First-principles data

## Ba2CuReO6 [Imm2], no spin
r²SCAN results
theoretical least direct gap: 0.79 eV

## rhombohedral Rh3Li5O8 [R-3m]
r²SCAN results
volume: 9.1 Å³/atom

## cubic TaTlKrCl6 [F-43m]
r2SCAN+rVV10 results
formation energy: -1.41 eV/atom

## orthorhombic zirconium disilicide [Fddd]
GGA-PBE results
density: 4.90 g/cm³
energy above competing phases: 99 meV/atom
cohesive energy: 5.67 eV/atom
states at Fermi level: 0.34 per eV per atom
experiment: ZrSi2 (C49 orthorhombic, Cmcm): density = 4.73 g/cm³

## trigonal EuB2O3F2 [P321]
GGA-PBEsol results
energy to lift an f electron into the empty bands, in the Hubbard-I limit: 4.1 eV

## tetragonal TlBCl4 [P-421c]
r²SCAN results
density: 3.57 g/cm³
cohesive energy: 3.41 eV/atom

## orthorhombic InAg3Tl2Te4 [Pmn21]
HSE results
theoretical band gap: 0.93 eV

## rhombohedral RbCsI2 [R-3m]
HSE results
theoretical least direct gap: 4.94 eV

## hexagonal SnTi3B4 [P-6m2]
r²SCAN results
bulk modulus: 192 GPa

## wolframite-type iron orthoniobate
r2SCAN+rVV10 results
largest atomic moment: 3.82 μB
magnetisation: 0.00 T
lead of parallel spins over the best other order: -62 meV per magnetic atom

## marcasite-type ruthenium dinitride
GGA-PBE results
bulk modulus: 290 GPa
experiment: bulk modulus = 330 GPa (equation of state)

## TmPd4In3 [Im-3m]
GGA-PBE results
volume: 18.7 Å³/atom